Computed values

compound & space group & case & experiment & theory & volume [Å³ per atom] \\
\hline
Cu₂HgSiSTe₂Se & #8 & - & - & r²SCAN+rVV10 & 24 \\
HgZn₅S₃Se₃ & #156 & - & - & WC & 22 \\
Gd3GaO & P-4m2 & - & - & DFT (PBEsol) & 21 \\
Co2PdSi2 & P4/mbm & - & - & SevenNet-0 (machine-learned potential) & 12 \\
RbAg₃TeSe & #156 & - & - & hybrid DFT (HSE06) & 36 \\
TaNbCSe₂ & #156 & - & - & r²SCAN+D3(BJ) & 17 \\
Fe₆Co₄NiPt & #12 & - & - & DFT (PBEsol) & 11 \\
lead sesquioxide (Pb₂O₃) & #14 & - & volume = 15.28 Å³/atom (diffraction) & MACE-MPA-0 (machine-learned potential) & 16 \\
Cu₃Sn₄ & #12 & - & - & DFT (PBEsol) & 20 \\
ZrTi₂Co₆Sn₃ & #71 & - & - & DFT (PBEsol) & 14 \\
Zr₂MgAl & #65 & - & - & MS-PBEl & 21 \\
FrYTe₂ & #194 & - & - & PET-MAD-S 1.6 (machine-learned potential) & 40 \\
TiNb₂Mo₃ & #35 & - & - & DFT (PBEsol) & 16 \\
orthorhombic magnesium silicon nitride & #33 & (001) biaxial strain, ε = +0.8% & - & DFT (PBEsol) & 11 \\
B5N2P2As & Imm2 & - & - & DFT (LDA) & 9 \\
TiPdIn & #194 & - & - & optB88-vdW & 17 \\